orthorhombic MnPt7 (Cmmm), -0.75% (001) biaxial strain by PBEsol => DOS near EF (about ±0.2 eV) 1.218 states/eV per atom, spin polarization ratio near the Fermi energy 21.74 %, maximum site-projected spin moment 3.601 μB, ΔE vs. the undeformed cell 1.517 meV atom⁻¹, direction-averaged in-plane stress σip (positive for tension) -2.223 GPa
MgRhCo2C (P4/mmm) by PBEsol => DOS near EF (about ±0.2 eV) 0.669 states/eV per atom, spin polarization ratio near the Fermi energy -56.27 %, maximum site-projected spin moment 0.509 μB, magneto-crystalline anisotropy energy per atom (positive values indicate an easy axis) -0.038 meV atom⁻¹, magnetocrystalline anisotropy energy density (positive for an easy axis) -0.539 MJ/m³, local orbital moment on the most magnetic species 0.004 μB
Ni2AgCu5 (C2/m) by HSE06 => DOS near EF (about ±0.2 eV) 0.239 states/eV per atom, spin polarization ratio near the Fermi energy -14.72 %, maximum site-projected spin moment 0.871 μB
tetragonal Ca2MgZnN (P4/mmm) by HSE06 => DOS near EF (about ±0.2 eV) 0.448 states/eV per atom, G_VRH 37.93 GPa, aggregate Young's modulus Y (VRH) 92.45 GPa, single-crystal elastic constant C11 97.25 GPa, single-crystal elastic constant C12 25.59 GPa, single-crystal elastic constant C13 35.28 GPa
rhombohedral Hf2Mn3Ga (R-3m) by r2SCAN-L => DOS near EF (about ±0.2 eV) 0.894 states/eV per atom
tetragonal ZrTi2N3 (I4/mmm), -2.25% strain along the [110] axis, no transverse cell relaxation by BLYP => DOS near EF (about ±0.2 eV) 0.409 states/eV per atom, ΔE vs. the undeformed cell 8.775 meV atom⁻¹, tension-positive uniaxial stress -12.25 GPa
monoclinic Pd7Al3 (C2/m) by LDA => DOS near EF (about ±0.2 eV) 0.305 states/eV per atom
monoclinic VAu (P2_1/m) by PBEsol (remark: doubtful) => DOS near EF (about ±0.2 eV) 0.778 states/eV per atom, average Fermi velocity 3.191 10⁵ m/s
orthorhombic CoPd (Pnma) by OFR2 => DOS near EF (about ±0.2 eV) 0.752 states/eV per atom, spin polarization ratio near the Fermi energy -62.64 %, maximum site-projected spin moment 2.013 μB; vs expt.: Co0.5Pd0.5 (alloy, Fm-3m): ordered moment 1.97 μB (for Co, magnetic diffuse neutron scattering)
tetragonal Ti4ZrC4 (I4/m) by PBEsol => DOS near EF (about ±0.2 eV) 0.302 states/eV per atom
tetragonal VMnNi2 (I4/mmm) by OFR2 (remark: doubtful) => DOS near EF (about ±0.2 eV) 0.626 states/eV per atom, average Fermi velocity 3.325 10⁵ m/s, spin polarization ratio near the Fermi energy -33.65 %, maximum site-projected spin moment 2.746 μB
monoclinic CuSb (P2_1/m), 8 GPa by AM05 => DOS near EF (about ±0.2 eV) 0.384 states/eV per atom, average Fermi velocity 10.01 10⁵ m/s